MoW2NbB4 in Amm2, neutral vacancy on the W sublattice, 24-atom cell by MS-PBEl (remark: doubtful: the average over energy may be far from the value at the Fermi level itself, and can even change the other way) -> average DOS within approximately ±0.4 eV of the Fermi level 0.342 states/eV per atom
Rb2YScS4 in P-3m1, (11-20) surface, 7.8 Å film by r2SCAN+D3(BJ)-ATM -> calculated band gap 2.53 eV
CaH2PbO2Br2 in Cm, (010) facet, 5.8 Å film by MACE-MPA-0 (machine-learned potential) -> specific surface energy 0.36 J m⁻²
AgCaSb in Pnma, (010) facet, 9.1 Å film by PBEsol -> ionization potential (IP) 3.72 eV
RuNb5 in P4/mmm, neutral vacancy on the Nb sublattice (site 1 of 3), 24-atom cell, Nb-rich by vdW-DF3-opt2 -> E_form 3.28 eV
WBaO3 in Pm-3m by HSE06 -> average DOS within approximately ±0.4 eV of the Fermi level 0.267 states/eV per atom
Al8Cu2Co in C2/m, (001) facet, 14.9 Å film by LDA (remark: doubtful: it includes the strain energy of another functional's geometry) -> specific surface energy 1.27 J m⁻²
Heusler AlCo2Nb, In substitutional on Nb, 1 in 8 by N12 -> average DOS within approximately ±0.4 eV of the Fermi level 0.579 states/eV per atom, spin polarization near the Fermi level 12.18 %, total spin moment ms of the cell 13.78 Bohr magnetons, largest on-site spin moment 0.936 Bohr magnetons
Sn2BaTe3 in Pmc21, (110) facet, 4.1 Å film by r2SCAN -> ionization potential (IP) 4.82 eV
WPt5 in R32, (10-10) surface, 8.3 Å film by PBEsol -> nearest-neighbor distance averaged over all atoms 2.605 Å, geometric slab thickness excluding atomic radii 6.862 Å, separation of the closest pair of atoms 2.484 Å
ScY4S5 in I4/mmm, neutral vacancy on the S sublattice (next to 6 Y), 50-atom cell, from the pure elements by LDA (remark: doubtful: it includes the strain energy of another functional's geometry) -> E_form 4.89 eV
Hf3Zr2S5Se5 in Cm, sheet, 1 layer by sX-LDA -> E_vac − E_CBM 5.35 eV
MgCaSrAsSb in Cmc21 by PET-MAD-S 1.6 (machine-learned potential) (remark: without LO-TO splitting) -> ω_max(Γ) 276 1/cm
wolframite-type MoMgO4 by PET-MAD-S 1.6 (machine-learned potential) -> volume per atom 10.9 Å³ per atom; vs experimental value: MoMgO4 (C2/m): volume = 13.23 Å³/atom (293 K, diffraction)
In2ZnPd3 in P4/mmm, (101) facet, 6.0 Å film by PBEsol -> average DOS within approximately ±0.2 eV of the Fermi level 0.472 states/eV per atom
CoMn8 in I4/mmm, (110) facet, 10.4 Å film by PBEsol+DMFT -> maximum long-time d-shell magnetic moment in the paramagnetic phase 2.973 Bohr magnetons, maximum instantaneous local moment of a d shell 3.297 Bohr magnetons